First-principles data

We ran PBEsol+D3 on CuF$_3$ (No. 12) and found that its volume per atom is 12.0 A^3/atom.

In the lab, GaAs (F-43m) shows a volume of 22.59 Å³/atom (diffraction). We ran optPBE-vdW on SC16 GaAs (Pa-3) and found that its volume per atom is 22.3 A^3/atom.

We ran PBEsol on TcPdO4 (P21/c) and found that its volume per atom is 10.8 A^3/atom.

We ran PET-MAD-S 1.6 (machine-learned potential) on Sc$_2$AlGaN$_4$ (No. 6) (10 GPa) and found that its volume per atom is 11.4 A^3/atom.

We ran PBEsol on Sr8Ir4CoCu3 (R3m) and found that its volume per atom is 29.9 A^3/atom.

We ran PBEsol on Pb$_4$Zn$_2$Se$_5$Te (No. 156) and found that its volume per atom is 32.2 A^3/atom.

We ran r2SCAN on PbMgSeTe (No. 10) and found that its volume per atom is 27.9 A^3/atom.

When Ir$_7$Al$_3$ (No. 12) is calculated with PBEsol, the volume per atom is 13.8 A^3/atom.

We ran PET-OMat-S (machine-learned potential) on ZnCu2GeS3Te (Aem2) and found that its volume per atom is 21.1 A^3/atom.

When unstrained Ag6Ge2O7 (P21) is measured, the volume is 14.50 Å³/atom (diffraction). When Ag$_6$Ge$_2$O$_7$ (No. 4) (ε_[001] = -2%, uniaxial) is calculated with PET-OMAD-S (machine-learned potential), the volume per atom is 14.2 A^3/atom.

Experimentally, unstrained Sr2In2O5 (Ima2) has a volume of 15.46 Å³/atom (diffraction). We ran SevenNet-l3i5 (machine-learned potential) on brownmillerite Sr$_2$In$_2$O$_5$ (-1.6% biaxial strain parallel to (100)) and found that its volume per atom is 15.9 A^3/atom.

When Ga$_2$Al$_4$As$_5$P (No. 156) is calculated with LDA, the volume per atom is 21.9 A^3/atom.

We ran r2SCAN on BaCoZnAl (No. 160) (+4.5% biaxial strain parallel to (11$\bar{2}$0)) and found that its volume per atom is 24.2 A^3/atom.

When K$_3$AuSn$_4$ (No. 59) (3 GPa) is calculated with PBEsol, the volume per atom is 30.8 A^3/atom.

When BiAs2InSe2Te4 (Pm) (+3% biaxial strain in the (001) plane) is calculated with r2SCAN+rVV10, the volume per atom is 30.0 A^3/atom.

When LuBiO$_4$ (No. 14) (ε_[001] = -0.5%, uniaxial) is calculated with HSE06, the volume per atom is 13.1 A^3/atom.